First-principles data

Sr$_{2}$La$_{4}$Sn$_{3}$O$_{2}$(101) (No. 139), slab thickness = 14.5 Å; r²SCAN+rVV10; calculated band gap 0.00 eV
SrTe (strontium monotelluride) (No. 194), (10$\bar{1}$0)-oriented surface, slab thickness = 15.9 Å; DFT-r2SCAN; E$_{vac}$ − E$_{CBM}$ 3.16 eV [lab value: SrTe (Fm-3m): electron affinity 2.4 eV (temperature dependence of conductivity and thermionic emission)]
Ba$_{2}$CaF$_{6}$ (No. 71), Sr$_{\mathrm{Ba}}$ defect, substitution level 1/8; DFT-HSE06; calculated maximum gap around the Fermi energy 8.675 eV; calculated E$_{LUMO}$ − E$_{HOMO}$ 8.675 eV
Pd$_{8}$InGa$_{2}$(001) (No. 71), slab thickness = 12.1 Å; r²SCAN+SOC (remark: doubtful: it includes the strain energy of another functional's geometry); surface energy γ 1.51 J/m^2
SrLaGe$_{4}$(100) (No. 119), slab thickness = 6.7 Å; DFT-PBEsol; surface energy γ 0.87 J/m^2
Ca4MgIn3 (R-3m), Sn substituting for Mg, 1 in 4; MS-B86bl (remark: doubtful: it includes the strain energy of another functional's geometry); substitution energy -0.92 eV
La4Sn3 (I-43d), Sb substituting for Sn, 1 in 12; r²SCAN+SOC; near-Fermi-level density of states (DOS, window half-width ≈ 0.4 eV) 0.632 states/eV per atom
Mo$_{2}$V$_{2}$S$_{5}$Te$_{3}$ (No. 156), Sb$_{\mathrm{Te}}$ defect (site 1 of 3), substitution level 1/9; DFT-HSE06; near-Fermi-level density of states (DOS, window half-width ≈ 0.4 eV) 0.187 states/eV per atom; spin polarization ratio near the Fermi energy 18.63 %; net spin magnetic moment per cell 6.194 Bohr magnetons; maximum site-projected spin moment 1.267 Bohr magnetons
titanium gold nitride (Ti3AuN2) (P63/mmc, hexagonal), neutral antisite Ti on the Au sublattice, 48 atoms per supercell, pure elements as reference; DFT-r2SCAN; E$_{f}$ 0.17 eV
Sc5Ir4Pd (P4/mmm), (110) surface, 6.7 Å film; BEEF-vdW; near-Fermi-level density of states (DOS, window half-width ≈ 0.2 eV) 0.600 states/eV per atom
TiNb$_{3}$C$_{2}$P$_{2}$(11$\bar{2}$0) (No. 156), slab thickness = 8.1 Å; DFT-PBEsol; surface energy γ 2.83 J/m^2
SrPdNiGa$_{5}$ (No. 44); DFT-PBEsol (remark: without LO-TO splitting); ω$_{max}$(Γ) 309 cm^-1
MgZr$_{2}$Au$_{3}$, (101)-oriented film, film thickness ca. 12 Å, Miller indices {301} in the underlying tetragonal lattice, Ag substitution at the outermost Au positions; DFT-HSE06; WF 3.73 eV
Fe3Co2 (I4/mmm), (001) surface, 14.1 Å film; DFT-PBEsol; magnetic moment 2.34 μB per atom
LaCoNiAs2, (100) film, about 8 Å thick; DFT-HSE06; magnetic moment 0.32 μB per atom
MgZn$_{2}$S$_{3}$(010) (No. 44), slab thickness = 11.6 Å; DFT-HSE06; valence band maximum below the vacuum level 7.15 eV
GaSn$_{2}$Sb(110) (No. 122), slab thickness = 6.7 Å; optB88-vdW (remark: doubtful: it includes the strain energy of another functional's geometry); surface energy γ 0.55 J/m^2
CoPtCu (P4mm), (110) surface, 5.7 Å film; DFT-HSE06; calculated band gap 0.00 eV
NiAu$_{5}$In$_{4}$(110) (No. 12), slab thickness = 11.8 Å; DFT-HSE06; WF 4.24 eV
Ti$_{6}$PtTe$_{2}$(10$\bar{1}$0) (No. 189), slab thickness = 12.5 Å; DFT-r2SCAN; near-Fermi-level density of states (DOS, window half-width ≈ 0.2 eV) 1.113 states/eV per atom
PdIn2 (Fm-3m), (111) surface, 14.7 Å film; DFT-r2SCAN; near-Fermi-level density of states (DOS, window half-width ≈ 0.2 eV) 0.373 states/eV per atom
CaNbB$_{4}$(11$\bar{2}$0) (No. 191), slab thickness = 7.7 Å; DFT-HSE06; WF 3.49 eV
Sc2IrPt (Cmmm), neutral H interstitial, 32-atom cell; DFT-PBEsol; near-Fermi-level density of states (DOS, window half-width ≈ 0.4 eV) 0.513 states/eV per atom
AgIn$_{3}$P$_{2}$Te$_{2}$ (No. 115); PET-MAD-S 1.6 (machine-learned potential); formation energy per atom -0.36 eV atom⁻¹
ZnCd$_{2}$HgTe$_{4}$ (No. 111); DFT-PBEsol; cell volume per atom 32.4 Å3/atom
BaMgAu (No. 189); DFT-PBEsol; near-Fermi-level density of states (DOS, window half-width ≈ 0.4 eV) 0.662 states/eV per atom
Pb$_{2}$CdSnTe$_{4}$ (No. 10); SG4; formation energy per atom -0.31 eV atom⁻¹
Ni$_{2}$AuIn$_{2}$(100) (No. 127), slab thickness = 13.7 Å; DFT-HSE06; WF 4.17 eV
PdAg$_{5}$ (No. 65), Au$_{\mathrm{Pd}}$ defect, substitution level 1/6; r²SCAN+rVV10 (remark: doubtful); near-Fermi-level density of states (DOS, window half-width ≈ 0.4 eV) 0.262 states/eV per atom
MoTlOCl$_{4}$, P$_{\mathrm{O}}$ defect in a sheet, substitution level 1/4; DFT (LDA); E$_{vac}$ − E$_{CBM}$ 5.90 eV
CaSn$_{2}$S$_{5}$ (No. 59); r²SCAN+rVV10; formation energy per atom -0.96 eV atom⁻¹
Na$_{2}$ThP$_{2}$ (No. 164), Si$_{\mathrm{P}}$ defect, substitution level 1/18; PBEsol+SOC; net spin magnetic moment per cell 0.983 Bohr magnetons; maximum site-projected spin moment 0.148 Bohr magnetons; maximum absolute local orbital moment 0.017 Bohr magnetons